{"compound": "barium metasilicate (BaSiO3)", "space_group": "P212121, orthorhombic", "method": "DFT (r2SCAN)", "E_f [eV atom⁻¹]": -3.23, "measured": "formation enthalpy = -388.7 kcal/mol (298 K)"}
{"compound": "TaRh3Si", "space_group": "Pnma", "method": "DFT (r2SCAN)", "net magnetization [μ_B/atom]": 0.00}
{"compound": "BaCrH6Ru", "space_group": "Cc, monoclinic", "method": "r2SCANh", "V/N [Å³/atom]": 11.4}
{"compound": "Ge3N4", "space_group": "P21/m", "method": "hybrid DFT (HSE06)", "calculated smallest direct band-gap energy E_g,dir [eV]": 2.42, "bandgap calculated with spin–orbit coupling (SOC) [eV]": 1.98}
{"compound": "dititanium trioxide (Ti2O3)", "space_group": "Im-3m, cubic", "method": "DFT (r2SCAN)", "net magnetization [μ_B/atom]": 0.00}
{"compound": "PaRbS3", "space_group": "Pm-3m, cubic", "method": "HSEsol", "net magnetization [μ_B/atom]": 0.00}
{"compound": "(100) CuPtTa surface", "space_group": "Pnma, orthorhombic", "method": "DFT (r2SCAN)", "vacuum work function [eV]": 4.70}
{"compound": "Mo5O24Ti3Y2", "space_group": "P1, triclinic", "method": "r2SCAN+rVV10", "modulus of elasticity in shear [GPa]": 40.1, "Young's modulus [GPa]": 99}
{"compound": "Fe2Ni3O8Ti", "space_group": "P2, monoclinic", "method": "r2SCAN+U", "maximum local magnetic moment [μB]": 3.68, "saturation magnetization [T]": 0.00, "E(lowest non-FM order) − E(FM) [meV per magnetic atom]": -114.3, "measured": "Ni1.5FeTi0.5O4 (alloy, spinel, Fd-3m): saturation moment per atom = 0.207 μB (from measurements above 20 K)"}
{"compound": "Ca3Se2Te", "space_group": "P21/m, monoclinic", "method": "DFT (r2SCAN)", "net magnetization [μ_B/atom]": 0.00}
{"compound": "Al8Co2Pr", "space_group": "Pbam, orthorhombic", "method": "DFT (r2SCAN)", "B_0 [GPa]": 111}
{"compound": "Ag3PtSbTe4", "space_group": "Pc", "method": "r2SCAN+rVV10", "volumetric mass density [g/cc]": 8.44, "formation energy ΔE_cp relative to the most competing phases [meV/atom]": 88, "crystal binding energy relative to isolated atoms [eV atom⁻¹]": 3.28, "N(E_F) [per eV per atom]": 0.08}
{"compound": "TiVZn6", "space_group": "Fm-3m", "method": "DFT (r2SCAN)", "net magnetization [μ_B/atom]": 0.00}
{"compound": "Nb2O3", "space_group": "R-3", "method": "hybrid DFT (HSE06)", "calculated energy band gap [eV]": 0.49}
{"compound": "CMo4Ta", "space_group": "P4/mmm, tetragonal", "method": "DFT (r2SCAN)", "E_f [eV atom⁻¹]": -0.13}
{"compound": "C4GaNb6", "space_group": "Cmcm, orthorhombic", "method": "DFT (r2SCAN)", "net magnetization [μ_B/atom]": 0.00}
{"compound": "dimanganese silicate (Mn2SiO4)", "space_group": "I-42d, tetragonal", "method": "hybrid DFT (HSE06)", "calculated energy band gap [eV]": 3.92}
{"compound": "BeCaMnP2", "space_group": "P-3m1, trigonal", "method": "DFT (r2SCAN)", "volumetric mass density [g/cc]": 3.12, "formation energy ΔE_cp relative to the most competing phases [meV/atom]": 29, "crystal binding energy relative to isolated atoms [eV atom⁻¹]": 4.07}
{"compound": "AsFeNbNi", "space_group": "Cmcm, orthorhombic", "method": "r2SCAN+rVV10", "remark": "the magnetic order is undecided", "net magnetization [μ_B/atom]": 0.82}
{"compound": "Mg3SbP", "space_group": "Pba2", "method": "HSE06+D3", "calculated energy band gap [eV]": 1.72}
{"compound": "GeLaLi", "space_group": "P63mc, hexagonal", "method": "DFT (r2SCAN)", "V/N [Å³/atom]": 23.6}
{"compound": "bismuthinite (bismuth sulphide)", "space_group": "Pnma, orthorhombic", "method": "r2SCAN+rVV10", "net magnetization [μ_B/atom]": 0.00}
{"compound": "nickel monoselenide (NiSe)", "space_group": "F-43m, cubic", "method": "r2SCAN+rVV10", "V/N [Å³/atom]": 18.2, "measured": "NiSe (P63/mmc): volume = 15.55 Å³/atom (diffraction)"}
{"compound": "Mo2N3Sc", "space_group": "Fdd2, orthorhombic", "method": "DFT (r2SCAN)", "E_f [eV atom⁻¹]": -1.08}
{"compound": "AlCoCrO4", "space_group": "Imma, orthorhombic", "method": "r2SCAN+U", "modulus of elasticity in shear [GPa]": 92, "Young's modulus [GPa]": 240}
{"compound": "AlCa3O12Ti3Y", "space_group": "Pc, monoclinic", "method": "B3LYP", "calculated energy band gap [eV]": 4.69}
{"compound": "CaMoO3", "space_group": "P21/m, monoclinic", "method": "r2SCAN+DMFT on the frontier bands at 600 K", "single-axis instantaneous local moment (frontier-band DMFT) [μB]": 1.34}
{"compound": "Cu5Si3", "space_group": "P21/m, monoclinic", "method": "DFT (r2SCAN)", "V/N [Å³/atom]": 13.7}
{"compound": "molybdenum triselenide (MoSe3)", "space_group": "P-1, triclinic", "system": "no spin", "method": "r2SCAN+rVV10", "volumetric mass density [g/cc]": 6.63, "crystal binding energy relative to isolated atoms [eV atom⁻¹]": 3.85, "N(E_F) [per eV per atom]": 0.611}
{"compound": "N2OPY", "space_group": "Pnma, orthorhombic", "method": "DFT (r2SCAN)", "net magnetization [μ_B/atom]": 0.00}
{"compound": "LiMg2VNi2", "space_group": "I41/amd", "method": "DFT (r2SCAN)", "E_f [eV atom⁻¹]": -0.09}
{"compound": "CoF5Mo", "space_group": "I-4, tetragonal", "method": "r2SCAN+U", "calculated smallest direct band-gap energy E_g,dir [eV]": 3.77}